Calculated properties

Crystal & Symmetry & Case & Method & Volume per atom [Å^3/atom] & experiment \\
\hline
GaO$_4$Sb & P1, no. 1 & - & PET-MAD-S 1.6+D3(BJ) (machine-learned potential) & 12.4 & - \\
In$_2$NiYb & Cmcm, no. 63 & - & GGA-PBEsol & 20.2 & volume 21.08 Å³/atom (diffraction) \\
Pd8AuGe2 & C2/m & +1.5% biaxial strain in the (001) plane & MACE-MPA-0 (machine-learned potential) & 15.9 & - \\
ordered Sn$_{0.25}$Ge$_{0.75}$Se$_{0.75}$Te$_{0.25}$ & Amm2, no. 38 & under biaxial strain of +1% in the (100) plane & LDA & 24.0 & - \\